Relaxed structures from a DFT study of interstitial Ta in GeSe2 (I-42d)

They can include metastable forms and reference structures, such as a clean host or a free molecule. Learned potentials proposed many of the starting structures, and made any amorphous part.

A periodic cell (Ge16Se32Ta, charge +3), relaxed in r2SCAN+rVV10 with forces of up to 0.19 eV/Å left:
49
Lattice="-11.5864 0 0 0 -11.5864 0 -5.7932 -5.7932 9.6418" pbc="T T T"
Ge -5.736 -11.529 0.019
Ge -11.634 -0.089 0.134
Se -4.201 -4.279 1.119
Se -4.278 -10.084 1.199
Se -10.28 -10.046 1.208
Se -7.133 -7.115 1.186
Ta -1.133 -4.47 1.241
Se -7.145 -1.477 1.175
Se -1.619 -6.958 1.327
Se -10.451 -4.458 1.266
Se -1.543 -1.641 1.435
Ge -5.737 -8.629 2.365
Ge -11.632 -8.502 2.427
Ge -5.714 -2.892 2.38
Se -9.783 -12.983 3.392
Se -7.273 -10.036 3.494
Ge -12.027 -13.57 3.594
Se -13.069 -9.973 3.578
Se -10.128 -7.087 3.565
Se -7.124 -4.368 3.588
Se -4.326 -13.094 3.693
Se -4.395 -7.172 3.662
Se -12.841 -4.278 3.866
Ge -8.671 -8.578 4.716
Ge -2.94 -8.593 4.842
Ge -8.537 -2.908 4.796
Ge -3.124 -3.071 4.964
Se -13.045 -13.152 5.926
Se -7.211 -12.776 5.867
Se -10.204 -9.952 5.907
Se -4.322 -10.146 5.986
Se -7.21 -7.232 6.006
Se -10.026 -4.234 6.047
Se -13.084 -7.205 6.095
Se -4.492 -4.494 6.187
Ge -8.831 -11.418 7.076
Ge -14.372 -11.409 7.219
Ge -8.674 -5.821 7.208
Ge -14.528 -5.852 7.398
Se -10.089 -12.991 8.301
Se -6.974 -10.361 8.293
Se -15.446 -13.086 8.42
Se -12.847 -10.023 8.365
Se -10.168 -7.203 8.387
Se -13.094 -15.936 8.537
Ge -6.294 -12.835 8.498
Se -7.288 -16.04 8.574
Se -15.94 -7.322 8.64
Ge -11.477 -11.557 9.573

A periodic cell (Ge16Se32Ta, charge +3, net moment 2 μB), relaxed in r2SCAN+rVV10 with forces of up to 0.11 eV/Å left:
49
Lattice="-11.5864 0 0 0 -11.5864 0 -5.7932 -5.7932 9.6418" pbc="T T T"
Ge -5.97 -11.343 0.161
Ge -11.328 -6.026 0.182
Se -4.229 -4.2 0.903
Se -1.615 -1.516 1.004
Se -10.106 -4.251 1.103
Se -7.266 -1.452 1.149
Se -7.177 -7.199 1.28
Se -10.198 -10.191 1.35
Se -4.385 -10.15 1.409
Se -1.361 -7.221 1.389
Ge -11.688 -2.983 2.321
Ge -5.706 -2.78 2.314
Ge -11.575 -8.726 2.61
Ge -5.803 -8.634 2.565
Se -7.14 -4.371 3.341
Se -10.218 -13.058 3.434
Se -13.115 -4.411 3.546
Se -4.281 -13.009 3.587
Se -13.015 -10.152 3.8
Se -7.258 -10.11 3.752
Se -10.139 -7.231 3.801
Se -4.377 -7.214 3.777
Ge -8.645 -2.923 4.489
Ge -14.467 -2.918 4.803
Ge -14.519 -8.695 4.944
Ge -8.678 -8.669 4.963
Se -7.234 -13.058 5.7
Se -10.063 -4.322 5.752
Se -12.999 -13.045 5.953
Se -4.37 -4.299 6.006
Se -4.361 -10.197 6.109
Se -13.096 -7.231 6.139
Se -9.986 -9.93 6.617
Se -7.328 -7.423 6.602
Ge -8.703 -11.941 7.152
Ge -14.472 -11.692 7.217
Ge -8.668 -5.489 7.228
Ge -14.514 -5.694 7.262
Se -10.438 -6.833 8.189
Se -7.011 -10.596 8.282
Se -13.034 -10.25 8.429
Se -13.124 -15.764 8.472
Se -7.272 -15.721 8.527
Se -10.121 -13.274 8.474
Se -15.826 -13.215 8.47
Se -15.953 -7.125 8.485
Ta -8.634 -8.706 8.685
Ge -11.546 -11.703 9.549
Ge -5.843 -17.27 9.638

A periodic cell (Ge16Se32Ta, charge +1), relaxed in r2SCAN+rVV10 with forces of up to 0.11 eV/Å left:
49
Lattice="-11.5864 0 0 0 -11.5864 0 -5.7932 -5.7932 9.6418" pbc="T T T"
Ge -0.065 -0.093 0.05
Se -4.106 -4.367 1.126
Se -7.088 -1.444 1.139
Se -10.333 -10.113 1.222
Se -4.256 -10.091 1.151
Se -7.056 -7.161 1.204
Ta -1.593 -4.63 1.227
Se -1.857 -7.062 1.344
Se -10.62 -4.471 1.289
Se -1.464 -1.572 1.399
Ge -5.702 -8.691 2.391
Ge -11.736 -8.554 2.436
Ge -5.628 -2.835 2.352
Ge -11.318 -2.684 2.644
Se -7.301 -10.092 3.431
Se -7.15 -4.314 3.445
Se -10.119 -7.147 3.512
Se -4.258 -12.983 3.626
Se -9.876 -12.791 3.748
Se -13.022 -10.102 3.715
Se -4.406 -7.291 3.779
Se -12.862 -4.173 3.841
Ge -8.466 -14.424 4.741
Ge -8.65 -8.589 4.673
Ge -14.497 -8.722 4.925
Ge -14.55 -14.43 4.969
Se -7.098 -12.77 5.772
Se -7.174 -7.208 5.926
Se -10.142 -9.906 5.958
Se -9.967 -4.217 5.963
Se -13.041 -12.996 6.061
Se -13.097 -7.191 6.075
Se -4.412 -4.33 6.106
Se -4.327 -10.157 6.161
Ge -8.738 -11.444 7.024
Ge -8.672 -5.837 7.124
Ge -14.525 -5.764 7.322
Ge -14.431 -11.562 7.361
Se -10.044 -13.017 8.232
Se -6.978 -10.438 8.333
Se -10.174 -7.198 8.335
Se -12.86 -10.081 8.403
Se -7.288 -16.052 8.473
Se -13.065 -15.868 8.469
Se -15.914 -7.267 8.54
Ge -6.407 -12.952 8.575
Se -15.562 -12.925 8.887
Ge -11.444 -11.608 9.525
Ge -11.529 -17.291 9.582

A periodic cell (Ge16Se32Ta, charge +1, net moment 2 μB), relaxed in r2SCAN+rVV10 with forces of up to 0.14 eV/Å left:
49
Lattice="-11.5864 0 0 0 -11.5864 0 -5.7932 -5.7932 9.6418" pbc="T T T"
Ge -5.942 -11.405 0.123
Ge -11.427 -6.001 0.093
Ge -11.609 -11.441 0.205
Se -4.129 -4.276 0.966
Se -1.806 -1.66 0.997
Se -10.185 -4.287 1.115
Se -10.005 -9.901 1.232
Se -7.268 -7.326 1.22
Se -7.221 -1.504 1.158
Se -4.406 -10.159 1.391
Se -1.357 -7.228 1.388
Ge -11.777 -2.985 2.301
Ge -5.672 -2.882 2.309
Ge -5.842 -8.658 2.547
Ge -11.458 -8.657 2.577
Se -10.247 -13.044 3.353
Se -7.205 -4.396 3.357
Se -4.353 -13.042 3.648
Se -13.09 -4.444 3.628
Se -12.929 -10.124 3.714
Se -4.369 -7.222 3.705
Se -7.24 -10.105 3.812
Se -10.117 -7.168 3.873
Ge -8.698 -2.903 4.467
Ge -2.902 -2.938 4.808
Ge -14.462 -8.691 4.859
Ge -8.664 -8.643 5.013
Se -7.286 -13.049 5.679
Se -10.069 -4.261 5.814
Se -13.042 -13.058 5.975
Se -4.31 -10.174 6.019
Se -4.34 -4.341 6.039
Se -13.066 -7.232 6.075
Se -10.016 -9.948 6.585
Se -7.334 -7.416 6.654
Ge -8.721 -11.926 7.183
Ge -14.468 -11.639 7.225
Ge -14.517 -5.775 7.291
Ge -8.629 -5.431 7.273
Se -6.969 -10.551 8.16
Se -10.401 -6.852 8.182
Se -13.106 -15.81 8.444
Se -15.827 -13.181 8.431
Se -7.186 -15.681 8.507
Se -10.16 -13.262 8.469
Se -13.034 -10.227 8.46
Se -15.944 -7.112 8.574
Ta -8.687 -8.707 8.737
Ge -11.566 -11.695 9.64

A periodic cell (Ge16Se32Ta, charge -1), relaxed in r2SCAN+rVV10 with forces of up to 0.12 eV/Å left:
49
Lattice="-11.5864 0 0 0 -11.5864 0 -5.7932 -5.7932 9.6418" pbc="T T T"
Ge -11.364 -5.837 0.019
Ge -6.006 -11.471 0.131
Ge -11.616 -11.368 0.352
Se -3.976 -4.482 0.735
Se -1.821 -1.812 0.992
Se -9.872 -9.743 1.147
Se -7.261 -1.602 1.1
Se -1.285 -7.15 1.292
Se -4.502 -10.154 1.385
Se -7.286 -7.134 1.365
Se -10.066 -4.394 1.384
Ge -5.717 -3.099 2.25
Ge -11.752 -3.031 2.32
Ge -11.341 -8.545 2.487
Ge -5.895 -8.626 2.551
Se -10.324 -13.016 3.398
Se -4.509 -13.095 3.571
Se -12.835 -10.053 3.552
Se -4.319 -7.221 3.634
Se -13.168 -4.438 3.615
Se -7.359 -4.366 3.56
Se -7.234 -10.081 3.871
Se -10.082 -7.144 3.951
Ge -8.735 -14.357 4.637
Ge -14.373 -8.676 4.747
Ge -3.03 -2.922 4.74
Ge -8.735 -8.706 5.098
Se -7.383 -12.906 5.829
Se -4.207 -10.255 5.759
Se -13.07 -13.126 5.854
Se -10.164 -4.22 5.889
Se -4.401 -4.36 6.033
Se -13.076 -7.24 6.085
Se -7.366 -7.378 6.601
Se -9.919 -10.067 6.655
Ge -14.418 -11.642 7.116
Ge -14.585 -5.798 7.294
Ge -8.668 -5.383 7.291
Ge -8.535 -12.181 7.905
Se -10.674 -13.44 8.145
Se -6.459 -10.025 8.158
Se -10.295 -6.889 8.313
Se -13.102 -15.851 8.39
Se -15.8 -13.099 8.374
Se -13.069 -10.239 8.441
Se -7.213 -15.643 8.512
Ta -8.582 -8.87 8.635
Se -16.025 -7.074 8.601
Ge -11.584 -11.803 9.508

A periodic cell (Ge16Se32Ta, charge -1, net moment 2 μB), relaxed in r2SCAN+rVV10 with forces of up to 0.16 eV/Å left:
49
Lattice="-11.5864 0 0 0 -11.5864 0 -5.7932 -5.7932 9.6418" pbc="T T T"
Ge -11.279 -5.772 0.026
Ge -5.937 -11.545 0.077
Ge -11.61 -11.493 0.479
Se -4.253 -4.46 0.936
Se -2.042 -1.914 0.873
Se -9.894 -9.717 1.053
Se -7.298 -1.567 1.143
Se -1.288 -7.088 1.177
Se -4.47 -10.186 1.339
Se -7.385 -7.203 1.354
Se -10.019 -4.376 1.451
Ge -11.748 -2.945 2.335
Ge -5.736 -2.943 2.301
Ge -11.365 -8.516 2.373
Ge -5.904 -8.674 2.484
Se -12.864 -10.04 3.423
Se -10.171 -13.03 3.546
Se -4.397 -13.112 3.613
Se -4.357 -7.239 3.562
Se -7.179 -4.278 3.629
Se -13.083 -4.457 3.694
Se -7.277 -10.087 3.809
Se -10.113 -7.098 3.838
Ge -2.803 -8.685 4.658
Ge -8.597 -14.276 4.821
Ge -2.943 -2.994 4.817
Ge -8.778 -8.667 4.985
Se -4.219 -10.253 5.691
Se -13.02 -13.075 5.85
Se -9.991 -4.282 5.934
Se -13.099 -7.28 6.021
Se -4.403 -4.343 6.103
Se -7.313 -12.823 6.207
Se -10.131 -9.986 6.416
Se -7.382 -7.469 6.555
Ge -14.424 -11.615 7.073
Ge -14.58 -5.839 7.285
Ge -8.643 -5.541 7.393
Ge -8.809 -11.738 7.77
Se -6.36 -10.031 8.107
Se -10.385 -7.063 8.202
Se -10.556 -13.338 8.293
Se -13.038 -15.925 8.353
Se -15.73 -13.069 8.388
Se -13.077 -10.195 8.4
Se -7.191 -15.805 8.592
Ta -8.637 -9.093 8.64
Se -15.971 -7.111 8.631
Ge -11.727 -11.775 9.574

A periodic cell (Ge16Se32Ta, charge -3), relaxed in r2SCAN+rVV10:
49
Lattice="-11.5864 0 0 0 -11.5864 0 -5.7932 -5.7932 9.6418" pbc="T T T"
Ge -11.402 -6.107 0.344
Se -1.667 -7.566 0.948
Se -4.418 -4.558 0.861
Se -7.095 -1.562 0.912
Se -10.3 -10.011 1.039
Ta -11.823 -3.515 0.955
Se -4.4 -10.079 1.363
Se -7.413 -7.21 1.461
Se -9.564 -3.861 1.718
Ge -9.718 -1.364 1.745
Se -1.094 -1.311 1.819
Ge -5.667 -2.996 2.216
Ge -11.83 -8.754 2.372
Ge -5.916 -8.695 2.548
Se -13.073 -4.477 3.017
Se -4.203 -13.103 3.278
Se -7.415 -10.214 3.605
Se -10.358 -7.295 3.554
Se -13.139 -10.19 3.694
Se -4.415 -7.285 3.732
Se -6.979 -4.181 3.765
Se -9.877 -12.668 4.154
Ge -2.789 -3.069 4.444
Ge -8.944 -8.787 4.807
Ge -14.523 -8.699 4.949
Ge -8.447 -14.278 5
Se -13.08 -13.116 5.74
Se -7.376 -7.332 5.838
Se -10.034 -4.338 5.76
Se -4.426 -10.314 5.879
Se -4.173 -4.3 5.867
Se -10.346 -9.997 6.213
Se -13.183 -7.282 6.215
Se -7.34 -12.998 6.587
Ge -14.613 -11.844 7.076
Ge -8.724 -5.811 7.065
Ge -14.697 -5.781 7.529
Ge -9.035 -11.552 7.718
Se -12.829 -15.834 8.229
Se -10.656 -13.334 8.244
Se -7.329 -15.935 8.271
Se -13.237 -10.361 8.32
Se -15.886 -13.288 8.426
Se -6.774 -10.353 8.485
Se -10.073 -7.154 8.46
Se -5.168 -7.721 8.592
Ge -11.521 -17.205 9.563
Ge -11.849 -11.831 9.566
Ge -6.052 -5.801 9.638

A periodic cell (Ge16Se32Ta, charge -2, net moment 1 μB), relaxed in r2SCAN+rVV10:
49
Lattice="-11.5864 0 0 0 -11.5864 0 -5.7932 -5.7932 9.6418" pbc="T T T"
Ge -11.365 -5.791 0.048
Ge -5.999 -11.515 0.215
Ge -11.599 -11.351 0.407
Se -3.774 -4.697 0.548
Se -1.88 -1.799 0.986
Se -9.829 -9.691 1.101
Se -7.188 -7.076 1.328
Se -1.275 -7.139 1.306
Se -7.328 -1.468 1.314
Se -4.444 -10.14 1.374
Se -10.097 -4.331 1.392
Ge -5.716 -3.175 2.253
Ge -11.823 -3.007 2.337
Ge -5.837 -8.609 2.514
Ge -11.314 -8.549 2.457
Se -10.378 -13.041 3.453
Se -12.828 -10.048 3.534
Se -4.288 -7.2 3.628
Se -13.231 -4.406 3.649
Se -7.457 -4.408 3.578
Se -4.579 -13.09 3.677
Se -7.199 -10.056 3.833
Se -10.055 -7.156 3.924
Ge -8.816 -2.869 4.644
Ge -14.323 -8.63 4.744
Ge -3.074 -14.455 4.79
Ge -8.705 -8.713 5.082
Se -7.415 -12.98 5.731
Se -4.191 -10.114 5.835
Se -13.092 -13.059 5.873
Se -10.272 -4.301 5.917
Se -13.037 -7.195 6.087
Se -4.425 -4.339 6.092
Se -9.864 -10.091 6.624
Se -7.361 -7.334 6.566
Ge -14.42 -11.569 7.141
Ge -14.582 -5.785 7.317
Ge -8.737 -5.425 7.291
Ge -8.54 -12.222 7.782
Se -10.665 -13.512 8.059
Se -6.511 -10.148 8.069
Se -10.35 -6.96 8.3
Se -13.072 -15.89 8.44
Se -15.798 -13.038 8.393
Se -7.27 -15.696 8.5
Se -13.011 -10.219 8.469
Se -16.035 -7.063 8.604
Ta -8.527 -8.832 8.651
Ge -11.482 -11.826 9.414

A periodic cell (Ge16Se32Ta, net moment 1 μB), relaxed in r2SCAN+rVV10 with forces of up to 0.11 eV/Å left:
49
Lattice="-11.5864 0 0 0 -11.5864 0 -5.7932 -5.7932 9.6418" pbc="T T T"
Ge -5.937 -11.538 0.125
Ge -11.56 -11.484 0.45
Se -4.217 -4.461 0.942
Se -1.871 -1.976 0.927
Se -9.87 -9.705 1.064
Se -1.29 -7.065 1.169
Se -7.295 -1.579 1.156
Se -7.402 -7.228 1.343
Se -4.496 -10.159 1.378
Se -10.021 -4.346 1.373
Ge -11.762 -3.065 2.331
Ge -5.715 -2.918 2.317
Ge -11.368 -8.51 2.362
Ge -5.932 -8.655 2.531
Se -12.867 -10.02 3.416
Se -10.299 -13.05 3.462
Se -4.374 -13.078 3.612
Se -4.376 -7.223 3.606
Se -7.202 -4.225 3.642
Se -13.091 -4.487 3.708
Se -10.143 -7.08 3.83
Se -7.3 -10.085 3.852
Ge -14.39 -8.677 4.668
Ge -8.713 -14.301 4.788
Ge -2.926 -2.966 4.82
Ge -8.81 -8.642 4.979
Se -4.194 -10.291 5.667
Se -12.988 -13.093 5.887
Se -13.087 -7.281 6.034
Se -10.044 -4.32 5.954
Se -7.415 -12.792 6.108
Se -4.366 -4.341 6.093
Se -10.218 -9.926 6.413
Se -7.385 -7.484 6.561
Ge -14.406 -11.627 7.08
Ge -14.561 -5.845 7.288
Ge -8.6 -5.517 7.386
Ge -8.892 -11.696 7.681
Se -6.342 -10.046 8.059
Se -10.509 -13.313 8.333
Se -10.27 -7.017 8.313
Se -13.004 -15.946 8.359
Se -15.738 -13.096 8.364
Se -13.095 -10.205 8.437
Se -7.157 -15.782 8.581
Ta -8.605 -9.173 8.6
Se -15.954 -7.127 8.621
Ge -11.726 -11.766 9.618
Ge -17.069 -11.595 9.626

A periodic cell (Ge16Se32Ta, charge +4, net moment 1 μB), relaxed in r2SCAN+rVV10:
49
Lattice="-11.5864 0 0 0 -11.5864 0 -5.7932 -5.7932 9.6418" pbc="T T T"
Se -1.048 -7.501 0.974
Se -4.741 -4.086 0.974
Se -9.954 -10.182 1.124
Se -7.411 -1.395 1.141
Se -4.452 -10.145 1.16
Se -7.444 -7.192 1.248
Se -1.331 -1.424 1.159
Se -9.937 -4.416 1.292
Ta -2.894 -5.782 1.466
Ge -5.894 -8.669 2.289
Ge -11.475 -2.898 2.289
Ge -11.35 -8.958 2.534
Ge -6.037 -2.647 2.548
Se -4.159 -7.154 3.282
Se -13.234 -4.409 3.262
Se -4.32 -12.976 3.529
Se -13.087 -10.216 3.485
Se -10.197 -13.065 3.66
Se -7.151 -10.087 3.676
Se -10.136 -7.346 3.725
Se -7.243 -4.266 3.734
Ge -14.29 -8.618 4.73
Ge -3.074 -2.972 4.753
Ge -8.751 -14.452 4.928
Ge -8.635 -8.726 4.94
Se -13.069 -13.142 5.794
Se -4.298 -10.026 5.79
Se -12.912 -7.12 5.895
Se -4.438 -4.458 5.929
Se -7.259 -13.026 6.135
Se -10.124 -10.161 6.145
Se -7.222 -7.281 6.133
Se -10.153 -4.323 6.121
Ge -14.48 -11.585 6.917
Ge -14.474 -5.814 7.132
Ge -8.69 -11.593 7.322
Ge -8.683 -5.788 7.287
Se -15.918 -12.99 8.153
Se -13.05 -10.174 8.153
Se -15.908 -7.272 8.323
Se -13.089 -15.934 8.355
Se -7.187 -15.935 8.435
Se -10.168 -7.224 8.447
Se -7.429 -10.243 8.944
Se -9.936 -12.934 8.954
Ge -17.083 -11.553 9.577
Ge -11.878 -11.623 9.561
Ge -17.271 -5.793 9.565
Ge -11.676 -5.792 9.584

A periodic cell (Ge16Se32Ta, charge -5), relaxed in r2SCAN+rVV10 with forces of up to 0.12 eV/Å left:
49
Lattice="-11.5864 0 0 0 -11.5864 0 -5.7932 -5.7932 9.6418" pbc="T T T"
Ta -3.098 -2.878 0.505
Se -2.158 -12.204 1.031
Se -4.429 -10.098 1.073
Se -4.069 -5.253 1.062
Se -7.299 -7.362 1.27
Se -1.375 -7.357 1.422
Se -7.309 -1.056 1.384
Se -10.321 -10.298 1.473
Se -10.024 -4.776 1.534
Ge -11.085 -2.624 1.702
Ge -5.405 -2.363 2.14
Ge -5.94 -8.89 2.431
Ge -11.635 -8.752 2.701
Se -1.819 -3.703 2.784
Se -6.723 -4.094 3.226
Se -9.863 -13.073 3.501
Se -4.481 -7.524 3.733
Se -7.383 -10.194 3.761
Se -13.053 -10.269 3.939
Se -10.147 -7.336 3.887
Se -4.548 -12.596 3.968
Ge -3.035 -14.25 4.565
Ge -8.342 -2.9 4.577
Ge -3.041 -8.889 5.019
Ge -8.636 -8.67 5.16
Se -9.835 -4.368 5.614
Se -4.297 -4.425 5.648
Se -13.061 -13.193 5.957
Se -7.2 -13.087 6.076
Se -13.206 -7.325 6.072
Se -7.25 -7.019 6.093
Se -9.945 -10.283 6.247
Se -4.389 -10.227 6.44
Ge -14.563 -5.693 7.154
Ge -14.478 -11.864 7.376
Ge -8.725 -5.497 7.516
Ge -8.573 -11.882 7.757
Se -10.514 -13.46 7.907
Se -6.817 -15.49 7.996
Se -12.808 -15.964 8.075
Se -10.555 -7.771 8.411
Se -12.971 -10.387 8.462
Se -15.766 -13.368 8.567
Se -15.966 -7.026 8.584
Se -7.156 -9.23 8.707
Ge -11.566 -12.036 9.441
Ge -6.022 -17.064 9.519
Ge -11.63 -5.891 9.508
Ge -5.788 -11.632 9.584

A periodic cell (Ge16Se32Ta, charge -5, net moment 2 μB), relaxed in r2SCAN+rVV10 with forces of up to 0.11 eV/Å left:
49
Lattice="-11.5864 0 0 0 -11.5864 0 -5.7932 -5.7932 9.6418" pbc="T T T"
Ge -11.468 -5.656 0.313
Ta -3.183 -3.062 0.569
Se -2.264 -0.791 0.951
Se -4.114 -5.431 1.076
Se -4.359 -9.946 1.197
Se -7.366 -7.394 1.209
Se -7.108 -1.007 1.229
Se -10.286 -10.256 1.305
Se -1.353 -7.237 1.399
Se -9.91 -4.632 1.715
Ge -11.19 -2.536 1.814
Ge -5.359 -2.39 2.104
Ge -5.918 -8.782 2.468
Ge -11.542 -8.74 2.59
Se -1.858 -3.799 2.934
Se -6.732 -4.094 3.188
Se -9.846 -13.002 3.507
Se -13.109 -10.16 3.726
Se -7.326 -10.212 3.717
Se -4.556 -12.599 3.933
Se -10.098 -7.4 3.894
Se -4.579 -7.338 3.86
Ge -8.338 -2.885 4.541
Ge -3.079 -14.244 4.626
Ge -2.979 -8.714 4.914
Ge -8.627 -8.81 5.159
Se -9.825 -4.403 5.549
Se -13.117 -7.17 5.948
Se -4.335 -4.279 5.885
Se -13.162 -13.071 6.004
Se -7.202 -13.116 6.058
Se -9.959 -10.46 6.147
Se -4.362 -10.057 6.294
Se -7.324 -7.19 6.259
Ge -14.492 -5.657 7.195
Ge -14.558 -11.676 7.329
Ge -8.866 -5.577 7.499
Ge -8.618 -11.974 7.733
Se -10.563 -13.527 7.843
Se -6.976 -15.627 8.023
Se -12.821 -15.896 8.128
Se -10.466 -8.212 8.437
Se -16.114 -13.02 8.5
Se -13.005 -10.358 8.496
Se -15.933 -7.054 8.499
Se -6.877 -9.628 8.901
Ge -11.61 -12.1 9.393
Ge -11.303 -5.835 9.355
Ge -6.064 -17.21 9.499

A periodic cell (Ge16Se32Ta, charge -4, net moment 1 μB), relaxed in r2SCAN+rVV10 with forces of up to 0.14 eV/Å left:
49
Lattice="-11.5864 0 0 0 -11.5864 0 -5.7932 -5.7932 9.6418" pbc="T T T"
Ge -11.489 -6.026 0.436
Se -1.694 -7.613 0.919
Se -4.392 -4.541 0.935
Ta -11.752 -3.393 0.999
Se -10.325 -10.173 1.073
Se -7.126 -1.492 1.053
Se -4.291 -10.054 1.346
Se -7.364 -7.229 1.443
Se -9.443 -4.039 1.595
Se -1.506 -1.26 1.582
Ge -9.719 -1.609 1.671
Ge -11.838 -8.807 2.325
Ge -5.705 -3.016 2.304
Ge -5.856 -8.716 2.512
Se -13.018 -4.382 3.051
Se -10.375 -7.307 3.448
Se -4.306 -13.117 3.471
Se -7.405 -10.211 3.542
Se -13.157 -10.215 3.672
Se -4.423 -7.297 3.771
Se -6.996 -4.239 3.858
Se -10.009 -12.806 4.052
Ge -2.77 -3.04 4.529
Ge -8.96 -8.786 4.721
Ge -14.478 -8.693 4.948
Ge -8.492 -14.287 4.983
Se -13.08 -13.04 5.796
Se -7.399 -7.366 5.791
Se -10.053 -4.353 5.752
Se -4.398 -10.239 5.96
Se -4.097 -4.324 5.974
Se -10.384 -10.006 6.082
Se -13.105 -7.288 6.18
Se -7.37 -12.92 6.501
Ge -8.749 -5.851 7.038
Ge -14.597 -11.777 7.155
Ge -14.565 -5.811 7.61
Ge -9.035 -11.467 7.669
Se -7.359 -15.945 8.203
Se -12.736 -15.802 8.232
Se -10.593 -13.302 8.253
Se -13.123 -10.321 8.323
Se -10.105 -7.185 8.425
Se -5.227 -7.668 8.491
Se -15.858 -13.172 8.562
Se -6.755 -10.289 8.554
Ge -11.471 -17.198 9.595
Ge -11.782 -11.815 9.59
Ge -6.138 -5.83 9.608

A periodic cell (Ge16Se32Ta, charge +2, net moment 1 μB), relaxed in r2SCAN+rVV10 with forces of up to 0.15 eV/Å left:
49
Lattice="-11.5864 0 0 0 -11.5864 0 -5.7932 -5.7932 9.6418" pbc="T T T"
Ge -11.435 -11.454 0.492
Se -1.582 -2.32 0.935
Se -4.588 -9.989 1.086
Se -9.847 -9.831 1.148
Se -4.363 -4.379 1.148
Se -7.285 -7.275 1.199
Se -1.353 -7.238 1.206
Se -10.012 -4.538 1.196
Se -7.351 -1.463 1.2
Ta -2.46 -11.655 1.266
Ge -5.745 -2.833 2.292
Ge -11.428 -8.627 2.396
Ge -11.513 -3.208 2.436
Ge -5.896 -8.572 2.575
Se -4.121 -12.918 3.381
Se -12.971 -10.318 3.354
Se -10.205 -13.144 3.523
Se -4.226 -7.241 3.558
Se -7.116 -4.29 3.555
Se -13.011 -4.547 3.724
Se -7.237 -10.071 3.795
Se -10.254 -7.208 3.861
Ge -2.911 -8.822 4.735
Ge -8.692 -2.951 4.74
Ge -14.371 -2.92 4.747
Ge -8.712 -8.63 4.966
Se -12.98 -13.01 5.939
Se -4.365 -4.307 5.907
Se -7.288 -13.129 5.974
Se -4.35 -10.209 5.963
Se -13.155 -7.355 6.048
Se -10.147 -4.368 5.995
Se -10.124 -10.109 6.15
Se -7.22 -7.202 6.157
Ge -8.683 -11.659 7.216
Ge -14.46 -11.635 7.179
Ge -14.652 -5.853 7.194
Ge -8.661 -5.688 7.257
Se -13.045 -16.002 8.214
Se -7.006 -10.307 8.194
Se -15.832 -13.161 8.342
Se -13.036 -10.188 8.403
Se -10.093 -13.069 8.486
Se -16.083 -7.129 8.614
Se -7.414 -15.97 8.842
Se -9.871 -7.065 8.865
Ge -17.253 -11.716 9.557
Ge -11.614 -11.626 9.621
Ge -11.792 -5.788 9.628

A periodic cell (Ge16Se32Ta, charge +1), relaxed in r2SCAN+rVV10 with forces of up to 0.13 eV/Å left:
49
Lattice="-11.5864 0 0 0 -11.5864 0 -5.7932 -5.7932 9.6418" pbc="T T T"
Ge -5.904 -11.688 0.195
Se -1.689 -1.057 0.816
Se -7.155 -7.266 1.017
Se -10.247 -9.971 1.072
Se -1.472 -7.089 1.146
Se -4.318 -4.475 1.123
Se -4.372 -10.231 1.289
Se -10.208 -4.119 1.257
Se -7.304 -1.557 1.434
Ge -11.785 -2.389 2.207
Ge -11.653 -8.524 2.349
Ge -5.772 -8.65 2.359
Ge -5.816 -3.127 2.414
Se -9.921 -7.108 3.365
Se -4.192 -13.294 3.488
Se -7.295 -10.051 3.524
Se -12.708 -4.279 3.492
Se -12.956 -10.008 3.627
Se -4.361 -7.212 3.602
Se -10.006 -13.42 3.74
Se -7.153 -4.61 3.823
Ta -9.875 -4.262 4.022
Ge -2.952 -8.674 4.815
Ge -8.691 -8.627 4.781
Ge -14.302 -2.989 4.828
Ge -8.139 -14.779 5.627
Se -6.976 -12.729 5.782
Se -4.357 -10.205 5.941
Se -10.097 -10.137 5.936
Se -12.97 -13.014 6
Se -13.036 -7.269 5.991
Se -4.206 -4.364 6.016
Se -7.408 -7.195 6.133
Se -10.822 -4.865 6.226
Ge -8.534 -11.508 7.117
Ge -14.46 -11.58 7.177
Ge -9.052 -5.962 7.344
Ge -14.43 -5.841 7.271
Se -7.534 -15.792 8.108
Se -9.985 -13.05 8.213
Se -12.953 -10.153 8.325
Se -16.076 -7.155 8.342
Se -7.19 -10.04 8.431
Se -15.865 -12.986 8.482
Se -13.178 -16.018 8.694
Se -10.329 -7.431 8.684
Ge -5.885 -17.136 9.4
Ge -11.492 -11.652 9.451
Ge -17.326 -11.506 9.61

A periodic cell (Ge16Se32Ta, charge +1), relaxed in r2SCAN+rVV10:
49
Lattice="-11.5864 0 0 0 -11.5864 0 -5.7932 -5.7932 9.6418" pbc="T T T"
Ge -5.764 -5.847 0.025
Ge -11.523 -5.652 0.156
Se -2.582 -2.224 0.283
Ge -11.388 -11.702 0.446
Se -4.321 -10.265 1.035
Se -9.948 -9.904 1.038
Se -7.166 -7.459 1.105
Se -7.178 -1.465 1.201
Se -1.384 -7.172 1.288
Se -4.322 -4.563 1.401
Se -10.495 -3.913 1.381
Ta -2.16 -12.039 1.618
Ge -5.778 -8.845 2.417
Ge -11.426 -8.623 2.35
Ge -5.664 -2.845 2.37
Ge -12.028 -2.383 2.618
Se -4.051 -12.942 3.54
Se -4.261 -7.407 3.475
Se -12.795 -10.22 3.602
Se -7.107 -4.247 3.578
Se -10.071 -12.918 3.661
Se -7.212 -10.222 3.682
Se -10.096 -7.216 3.696
Se -12.953 -4.228 3.87
Ge -2.884 -8.825 4.753
Ge -8.586 -8.665 4.832
Ge -8.666 -2.858 4.755
Ge -14.459 -14.495 5.042
Se -13.155 -7.237 5.901
Se -10.073 -4.338 5.96
Se -7.184 -13.173 6.077
Se -4.304 -10.155 6.06
Se -9.992 -10.128 6.064
Se -7.164 -7.187 6.051
Se -13.047 -12.985 6.201
Se -4.471 -4.266 6.156
Ge -8.572 -11.639 7.219
Ge -14.634 -5.863 7.223
Ge -8.715 -5.806 7.205
Ge -14.439 -11.491 7.394
Se -10.498 -7.256 7.909
Se -6.935 -10.247 8.166
Se -13.123 -15.995 8.365
Se -10.027 -13.017 8.482
Se -12.939 -10.069 8.556
Se -15.932 -7.298 8.61
Se -15.761 -12.901 8.729
Se -7.44 -16.239 8.953
Ge -11.654 -5.892 9.449
